Simulation summary

formula & symmetry & system & experimental value & functional & result \\
\hline
ordered Si$_{0.5}$Ge$_{2.5}$N$_{4}$ & Pm, No. 6 & +1.6% biaxial strain in the (001) plane & - & DFT (r2SCAN) & unit-cell edge length a 8.097 Å; lattice parameter b 3.101 Å; cell parameter along the c axis 7.935 Å; crystal density 4.874 g/cm3; mean nearest-neighbour distance 1.815 Å; shortest bond length from Si to its first coordination sphere 1.735 Å \\
ordered Ge$_{0.25}$Si$_{0.75}$O$_{2}$ & C2, No. 5 & - & - & DFT (LDA) & unit-cell edge length a 6.948 Å; lattice parameter b 6.938 Å; cell parameter along the c axis 6.823 Å; crystal density 2.877 g/cm3; mean nearest-neighbour distance 1.623 Å; β (conventional cell) 90.22 ° \\
Ge2SnSiO8 & Pm & +0.5% biaxial strain in the (001) plane & - & DFT-PBEsol & unit-cell edge length a 4.469 Å; lattice parameter b 2.940 Å; cell parameter along the c axis 8.912 Å; crystal density 5.958 g/cm3; mean nearest-neighbour distance 1.873 Å; shortest bond length from Ge to its first coordination sphere 1.899 Å \\
Gd$_{3}$Ni$_{13}$C$_{2}$ & P6/mmm, No. 191 & - & - & PBE+U & unit-cell edge length a 5.004 Å; cell parameter along the c axis 10.71 Å \\
GdCo$_{8}$P$_{5}$ & Pmmn, No. 59 & - & - & PBE+U & unit-cell edge length a 3.528 Å; lattice parameter b 10.42 Å; cell parameter along the c axis 9.203 Å \\
trigonal Te & - & - & a = 4.46 Å (trigonal), density 6.24 g/cm³ (hexagonal (trigonal symmetry), 298 K) & PBE+D3(BJ) & unit-cell edge length a 4.310 Å; cell parameter along the c axis 5.975 Å; crystal density 6.614 g/cm3; mean nearest-neighbour distance 2.917 Å; shortest bond length from Te to its first coordination sphere 2.917 Å; maximum first-shell Te–neighbour separation r$_{max}$ 2.917 Å \\
WTiO4 & I-4m2 & - & - & DFT (r2SCAN) & unit-cell edge length a 3.911 Å; cell parameter along the c axis 8.638 Å; crystal density 7.433 g/cm3; mean nearest-neighbour distance 1.957 Å; shortest bond length from Ti to its first coordination sphere 1.958 Å; maximum first-shell Ti–neighbour separation r$_{max}$ 2.102 Å \\
MnPS$_{3}$ & C2/m, No. 12 & +2.25% uniaxial strain along [010] & MnPS3 (C2/m): a = 6.077, b = 10.524, c = 6.796 Å (on the paper's own axes) & r2SCAN+rVV10 & unit-cell edge length a 5.985 Å; lattice parameter b 10.67 Å; cell parameter along the c axis 6.738 Å; crystal density 2.934 g/cm3; mean nearest-neighbour distance 2.140 Å; shortest bond length from S to its first coordination sphere 2.024 Å \\